First-principles data

We ran DFT-HSE06 on F5MgOTl3 [I4mm, No. 107] and found that its theoretical band gap is 3.43 eV.

We ran DFT-r2SCAN on PtTmZn4 [P63/mmc, No. 194] (remark: 4f levels left out) and found that its theoretical band gap is 0.00 eV.

When K2TcCl6 [Fm-3m] is calculated with DFT-HSE06, the theoretical band gap is 3.04 eV.

When ScHS [P-6m2] is calculated with HSEsol, the theoretical band gap is 1.56 eV.

We ran DFT-HSE06 on Rb3PdF5 [P4/mbm] and found that its theoretical band gap is 4.71 eV.

When Ag2SnTe3 [Cc] is calculated with DFT-HSE06, the theoretical band gap is 0.41 eV. Experiment gives Ag2SnTe3 (phase not stated) a band gap of 0.08 eV (thermal gap, transport).

We ran DFT-HSE06 on As3Cs5K4 [P-3m1, No. 164] and found that its theoretical band gap is 1.62 eV.

When BaS5Si2 [I-42d, No. 122] is calculated with DFT-r2SCAN, the theoretical band gap is 3.29 eV.

When Br2HfI [Amm2, No. 38] is calculated with HSEsol, the theoretical band gap is 0.78 eV.

We ran DFT-HSE06 on C2FO4Rb [P4/mbm, No. 127] and found that its theoretical band gap is 5.98 eV.

When SrLaTcN4 [Pnma] is calculated with r²SCAN+rVV10, the theoretical band gap is 2.05 eV.

We ran DFT-r2SCAN on Nb2PdTa2 [Fmmm, No. 69] and found that its theoretical band gap is 0.00 eV.

When BaBeGe2Te6 [P1, No. 1] is calculated with HSEsol, the theoretical band gap is 1.21 eV.

When Co2S4Zn [Fd-3m, No. 227] is calculated with DFT-HSE06, the theoretical band gap is 1.73 eV.

When ordered Ba2Mg0.5Hg0.5P2 [Cm, No. 8] is calculated with DD-RSH-CAM with spin-orbit coupling, the theoretical band gap is 1.35 eV.

When La4O4Se3 [Amm2, No. 38] is calculated with HSE06+D3, the theoretical band gap is 2.17 eV. Experimentally, it has an optical gap of 1.9 eV (roughly, at an unstated temperature, by diffuse reflectance).

We ran DFT-r2SCAN on V4C3 [R-3m] and found that its theoretical band gap is 0.00 eV.

We ran an optimally tuned hybrid with spin-orbit coupling on F2I2Sn [I4/mmm, No. 139] and found that its theoretical band gap is 2.30 eV.

When LiS2Sb [C2/c, No. 15] is calculated with DFT-HSE06, the theoretical band gap is 0.17 eV.

We ran HSEsol on CsInSn2Te6 [P1, No. 1] and found that its theoretical band gap is 1.71 eV.

We ran DFT-HSE06 on B2BeO4 [Pna21, No. 33] and found that its theoretical band gap is 10.38 eV.

When LaRu2Si2 [I4/mmm, No. 139] is calculated with DFT-PBE, the theoretical band gap is 0.00 eV. Measurements on it find a band gap of 0 eV (ThCr2Si2 type, a metal, no gap).

We ran r²SCAN+rVV10 on AgHgSbSe4 [I-4, No. 82] and found that its theoretical band gap is 0.25 eV.

We ran DFT-PBE on Nb3Sn2V3 [R32, No. 155] and found that its theoretical band gap is 0.00 eV.

When Ba5Pb3 [I4/mcm, No. 140] (spin-paired calculation) is calculated with DFT-r2SCAN, the theoretical band gap is 0.00 eV.

When Cu2O2Pd [Cmmm, No. 65] is calculated with DFT-HSE06, the theoretical band gap is 1.44 eV.

We ran HSEsol on Mg2N2Sr [P-3m1, No. 164] and found that its theoretical band gap is 3.03 eV.

We ran r²SCAN0 on B3CaF6KO3 [P-6c2, No. 188] and found that its theoretical band gap is 9.06 eV.

We ran DFT-HSE06 on RbScBr3 [P63/mmc] and found that its theoretical band gap is 0.00 eV.

We ran DFT-HSE06 on CdCl3Na [R-3, No. 148] and found that its theoretical band gap is 5.25 eV.

When Mg5MnNiO8 [Immm, No. 71] is calculated with DFT-PBE, the theoretical band gap is 0.00 eV.

When CuHgISe [P212121, No. 19] is calculated with HSE06+D3, the theoretical band gap is 1.75 eV.